Simulation summary

compound	symmetry	functional	volume [Å³ per atom]	experimental value
Mg₆SeS₂Te₃	P31m	DFT (PBEsol)	28.2	-
Na₂PtSe₂	Cmc2₁	r2SCAN+rVV10	22.0	-
BaPd₈P₂	C2/m	DFT (PBEsol)	16.2	-
Pd₁₂AlCd₃	Im3̄m	PET-OMat-S (machine-learned potential)	16.0	-
YSc₂WHf₃N₈	C2/m	MACE-MPA-0 (machine-learned potential)	12.4	-
MgCoNi₂N	P4/mmm	vdW-DF2	11.8	-
In₃Al₂Sb₅	R3m	PET-OMat-S (machine-learned potential)	33.9	-
LaSc₃H₄I₈	Imm2	HSE06+D3	25.7	-
Ba₂AuSb	Fm3̄m	DFT (PBEsol)	33.3	-
HfNiGe	Pnma	r2SCAN+rVV10	15.0	-
SrPb₃O₄	Pm3̄m	SevenNet-0 (machine-learned potential)	18.1	-
TiNbCu	P4/nmm	PET-OMat-S (machine-learned potential)	15.7	-
Mg2Eu	P63/mmc	r2SCAN meta-GGA	29.2	volume 30.40 Å³/atom (diffraction)
MgAg₄Al₂	R3̄m	r2SCAN meta-GGA	17.7	-
Sc2Sb2S3Te3	Pm	HSE06+D3	27.5	-
V₅Mo₄	I4/mmm	r2SCAN meta-GGA	14.2	-